With PBEsol, we obtain for CsRb2BiF6 [R3] a shear modulus (Hill average) of 8.16 GPa, a Young's modulus (Hill average) of 21.89 GPa, an elastic constant C11 of 43.32 GPa, an elastic constant C12 of 26.46 GPa and an elastic constant C13 of 16.85 GPa.

With PBEsol, we obtain for CuAg2Ni3O6 [C2/m] (remark: doubtful: the cell and its end members may not have kept one structure) an energy of mixing from CuNiO2 and AgNiO2 in the C2/m structure of 42.56 meV/atom.

Calculations on LiCd2InTe2Se2 [Fmm2] with N12 yield a formation energy of -0.54 eV per atom.

Measurements on unstrained Cs2NaFeCl6 (Fm-3m) find an ordered moment of 3.4 μB (for Fe, 1.5 K, neutron powder diffraction). With HSE06, we obtain for cesium sodium iron chloride double perovskite (+0.75% shear strain between [001] and [110]) a largest spin moment on one atom of 4.197 μB, an energy relative to the unstrained cell of 0.059 meV/atom and a shear stress of 0.089 GPa.

Calculations on Pb2BiNbO6 [P4/mmm] with MACE-MPA-0 (machine-learned potential) yield a volume of 15.7 Å³ per atom.

Calculations on K6O2S [P-31m] (at 6 GPa) with PBEsol yield a volume of 22.6 Å³ per atom.

Calculations on MgWS4 [P2/c] (-1.5% biaxial strain in the (100) plane) with PBE0 yield a calculated smallest direct gap of 1.269 eV.

With r²SCAN, we obtain for W2Co3Al [Cmmm] (remark: without LO-TO splitting) a highest zone-center phonon of 441 cm⁻¹.

Calculations on RbK3In4Pb2Sn2 [I4mm] with r²SCAN (remark: doubtful) yield a density of states within about 0.4 eV of the Fermi level of 0.228 states/eV per atom.

Calculations on Mg4TaNbN6 [Cm] with OFR2 yield a formation energy of -1.20 eV per atom.

With r²SCAN, we obtain for ordered Pd5Zn0.5Hg0.5 [C2/m] a density of states within about 0.4 eV of the Fermi level of 1.121 states/eV per atom.

With r²SCAN, we obtain for Mo2IrZn [P4/mmm] (on the lattice of Fe2IrZn) a calculated band gap of 0.00 eV.

With LDA, we obtain for digallium trisulfide (Ga2S3) [Imm2] (+1% biaxial strain in the (001) plane, other dimensions held) an energy relative to the unstrained cell of 0.926 meV/atom and a mean in-plane stress, positive in tension of 1.032 GPa.

Calculations on HfZrSn2S8 [I-4m2] with LDA yield a formation energy of -0.95 eV per atom.

With HSE06+BSE, we obtain for BaSr2ZnSi2O8 [P-3m1] (-2.25% biaxial strain in the (11-20) plane) a refractive index at 589 nm with excitons of 1.908.

Experiment gives unstrained SrTiO3 (cubic perovskite, Pm-3m) a highest zone-centre phonon of 546 cm⁻¹ (earlier experimental reports). With r²SCAN, we obtain for SrTiO3 [P21/m] (+3% uniaxial strain along [001]) (remark: without LO-TO splitting) a highest zone-center phonon of 844 cm⁻¹.